Simulation summary

## FeNi (space group Pm-3m)
r²SCAN results
largest site-resolved magnetic moment: 3.11 Bohr magnetons
magnetization: 1.93 T
absolute DOS spin polarization at EF: 78 %
energy by which FM order is favored over the best competing order: 44 meV per magnetic atom
expt.: Fe0.5Ni0.5 (alloy, Fm-3m): ordered moment = 2.6 μB (for Fe, neutron diffraction and magnetometry); FeNi (Fm-3m): saturation magnetisation = 1.6 T (300 K, saturation flux density, quasi-static)

## tetragonal NaAgMnI4 (space group I-4, tetragonal)
r2SCAN+rVV10 results
largest site-resolved magnetic moment: 4.42 Bohr magnetons
magnetization: 0.00 T
energy by which FM order is favored over the best competing order: -1 meV per magnetic atom

## hexagonal VFeSb (space group P6_3/mmc, hexagonal)
GGA-PBEsol results
remark: the magnetic order is undecided
largest site-resolved magnetic moment: 0.85 Bohr magnetons
magnetization: 0.00 T
absolute DOS spin polarization at EF: 0.0 %
energy by which FM order is favored over the best competing order: -6 meV per magnetic atom

## cubic Hf2FeNi (space group Fm-3m, cubic)
r²SCAN results
largest site-resolved magnetic moment: 1.58 Bohr magnetons
magnetization: 0.27 T
absolute DOS spin polarization at EF: 20 %
energy by which FM order is favored over the best competing order: 19 meV per magnetic atom

## tetragonal LaScSb (space group I4/mmm, tetragonal)
GGA-PBE results
largest site-resolved magnetic moment: 0.38 Bohr magnetons
magnetization: 0.00 T
absolute DOS spin polarization at EF: 0.0 %
energy by which FM order is favored over the best competing order: -2 meV per magnetic atom

## Ta3Fe3BP2 (space group P-62m)
r²SCAN results
largest site-resolved magnetic moment: 2.04 Bohr magnetons
magnetization: 0.00 T
absolute DOS spin polarization at EF: 0.0 %
energy by which FM order is favored over the best competing order: -69 meV per magnetic atom

## cubic Cr3AlC (space group Pm-3m, cubic)
r²SCAN results
largest site-resolved magnetic moment: 1.98 Bohr magnetons
magnetization: 1.33 T
absolute DOS spin polarization at EF: 24 %
energy by which FM order is favored over the best competing order: 6 meV per magnetic atom

## triclinic SrCoSiO5 (space group P-1, triclinic)
r2SCAN+U results
largest site-resolved magnetic moment: 2.24 Bohr magnetons
magnetization: 0.13 T
energy by which FM order is favored over the best competing order: -9 meV per magnetic atom

## monoclinic KCuCl3 (space group P2_1/c, monoclinic)
GGA-PBE results
largest site-resolved magnetic moment: 0.47 Bohr magnetons
magnetization: 0.00 T
energy by which FM order is favored over the best competing order: -21 meV per magnetic atom

## β-Fe2O(PO4) (space group I4_1/amd, tetragonal)
HSE results
largest site-resolved magnetic moment: 3.89 Bohr magnetons
magnetization: 0.03 T
energy by which FM order is favored over the best competing order: -52 meV per magnetic atom
expt.: Fe2O(PO4) (Pnma): ordered moment = 4.22 μB (for Fe, the larger of two iron sites, at 12.1 K)

## cubic Zr2AgCd (space group Fm-3m, cubic)
GGA-PBE results
largest site-resolved magnetic moment: 0.14 Bohr magnetons
magnetization: 0.07 T
absolute DOS spin polarization at EF: 34 %
energy by which FM order is favored over the best competing order: 1 meV per magnetic atom

## MnFe4Al8 (space group I4/mmm)
r²SCAN results
largest site-resolved magnetic moment: 3.92 Bohr magnetons
magnetization: 0.68 T
absolute DOS spin polarization at EF: 50 %
energy by which FM order is favored over the best competing order: 20.4 meV per magnetic atom

## trigonal Fe2OsO6 (space group P-31m, trigonal)
r²SCAN results
largest site-resolved magnetic moment: 3.72 Bohr magnetons
magnetization: 1.03 T
absolute DOS spin polarization at EF: 84 %
energy by which FM order is favored over the best competing order: 100.5 meV per magnetic atom

## cubic MgMnCu4H (space group F-43m, cubic)
r²SCAN results
largest site-resolved magnetic moment: 4.31 Bohr magnetons
magnetization: 0.57 T
absolute DOS spin polarization at EF: 1 %
energy by which FM order is favored over the best competing order: 70 meV per magnetic atom

## monoclinic Li6CuN3 (space group P2/c, monoclinic)
r²SCAN results
largest site-resolved magnetic moment: 0.47 Bohr magnetons
magnetization: 0.00 T
energy by which FM order is favored over the best competing order: -108.9 meV per magnetic atom

## orthorhombic LiFe3O4 (space group Pmmn, orthorhombic)
r2SCAN+U results
largest site-resolved magnetic moment: 3.77 Bohr magnetons
magnetization: 0.00 T
energy by which FM order is favored over the best competing order: -106 meV per magnetic atom